Simulation summary

crystal & space group & system & lab value & functional & result \\
\hline
Na3Y2GaO6 & C2/m & - & - & r²SCAN & clamped-ion permittivity ε$_∞$ computed with the r2SCAN functional 3.41 \\
LiNiP & No. 129 & - & - & r²SCAN & volume 13.2 A^3/atom \\
NiFeO$_2$ & No. 12 & - & - & r²SCAN+U+rVV10 & density ρ 6.33 g/cc; decomposition energy ΔE$_d$ (compound minus competing phases) 63 meV/atom \\
Ca$_5$Ru$_9$Si$_4$ & No. 166 & - & - & r²SCAN & density ρ 6.63 g/cc; cohesive energy 5.06 eV per atom; total density of states (TDOS) at E$_F$ 0.69 per eV per atom \\
Rb$_4$K$_5$Br$_9$ & No. 139 & - & - & GGA-PBE & E$_{form}$ -1.71 eV per atom \\
RbMnF6 & P-1 & - & - & r²SCAN+U & computed band gap 0.29 eV \\
NaRa$_2$OsO$_6$ & No. 166 & - & - & r²SCAN & relative mass loss Δm/m$_0$ for the first O$_2$ release step 7.4 % \\
SrAlSi$_2$ & No. 164 & - & - & r²SCAN & volume 22.9 A^3/atom \\
Ni$_5$Zr$_3$Te$_6$ & No. 8 & - & - & r²SCAN+rVV10 & density ρ 7.19 g/cc; cohesive energy 4.74 eV per atom; total density of states (TDOS) at E$_F$ 0.235 per eV per atom \\
YAlF$_6$ & No. 225 & - & - & G0W0 with the Bethe-Salpeter equation (from r²SCAN) & computed optical bandgap at the G0W0/BSE level 10.49 eV; lowest G₀W₀-BSE excitation energy at Q = 0 10.49 eV; computed E$_b$ of the optical-gap exciton 1.68 eV \\
rhombohedral VI$_3$ & - & - & formation enthalpy -0.726 eV/atom (BiI3 type, 298 K) & r²SCAN+rVV10 & E$_{form}$ -0.70 eV per atom \\
SrHgOS & No. 186 & - & - & HSE06 & volume 21.9 A^3/atom \\
RbHgF$_3$ & No. 194 & - & RbHgF3 (Pm-3m): volume 17.86 Å³/atom (diffraction) & r²SCAN+rVV10 & volume 18.9 A^3/atom \\
Na2FeO3 & C2/m & - & - & r²SCAN & O p character of the valence band edge 66 % \\
KLaO$_2$ & No. 166 & start: r²SCAN & - & G0W0@r²SCAN & minimum over k of E$_c$(k) − E$_v$(k) in r2SCAN-based G0W0 5.85 eV; direct QP gap minus fundamental QP gap (G_0W_0 from r2SCAN) 0.00 eV \\
MgBeTe$_2$ & No. 122 & - & - & HSEsol & total magnetic moment per atom 0.00 μB per atom \\